DFT results

We ran vdW-DF3-opt2 on Bi2ClInS4 in C2/m and found that its calculated density is 6.23 g/cm³ and its signed distance to the hull of all other phases (positive above) is -22 meV per atom.
We ran r²SCAN on a (101) slab of AcAlGe (actinium aluminum germanide) in Imma and found that its surface formation energy is 0.92 J/m^2.
We ran PBE on a (110) slab of PtTl2 intermetallic in I4/mcm and found that its surface formation energy is 0.28 J/m^2.
We ran HSE06 defect energies in mass action on a 4H-SiC crystal grown at 1600 °C (anion share 1) with Ga incorporated at 10^18.6 cm⁻³ (remark: in holes, at the solubility limit) and found that its log₁₀ of the upper limit on doping in cm⁻³ is 16.61.
We ran r²SCAN+rVV10 on NTeTh in I4/mmm and found that its cell volume per atom is 24.8 A^3/atom.
We ran r²SCAN on the (211) surface of Re3P7 in Im-3m and found that its workfunction is 5.04 eV.
When AcRh6GaGe3 (actinium rhodium gallium germanide) in I4mm is calculated with r²SCAN, the net magnetization is 0.00 μ_B/atom.
We ran r²SCAN+rVV10 on a (01-11) slab of Cd3Br2 (cadmium bromide) in P-3m1 and found that its surface formation energy is 0.08 J/m^2.
We ran PBE on dhcp La in P6_3/mmc and found that its E_form is 0.00 eV per atom.
We ran r²SCAN on tin in silicon (001) under chlorine at Δμ = −0.05 eV and found that its γ is 0.427 J/m^2, its absolute chemical potential offset from the nearest phase boundary is 0.95 eV and its seg. energy is -0.110 eV.
When CsNbO3 (cesium niobium oxide) in I4/mmm is calculated with r²SCAN+rVV10, the calculated density is 4.65 g/cm³, the signed distance to the hull of all other phases (positive above) is 72 meV per atom and the atomization energy per atom is 5.92 eV per atom.
We ran r²SCAN+rVV10 on AgInTe2 (silver indium telluride) in I-42d and found that its cell volume per atom is 33.5 A^3/atom. As measured, it has a volume of 33.02 Å³/atom (diffraction).
When a (112) slab of NbMo2Re intermetallic in Immm is calculated with r²SCAN+rVV10, the workfunction is 4.66 eV.
When AuSe (gold selenide) in Fmmm is calculated with r²SCAN+D4, the interlayer slip barrier per unit area is 0.80 meV/Å^2 and the interlayer sliding barrier (at the harder gap if there are two) is 0.80 meV/Å^2.
When Na2PtH6 (sodium platinum hydride) in Fm-3m is calculated with HSE06, the calculated minimum direct band gap is 5.45 eV.
We ran VASP (PBEsol, Makov-Payne) on O in Al42Ga4In2N48 and found that its depth of the (+/−) level is -0.452 eV and its Franck-Condon ionization energy is 0.942 eV.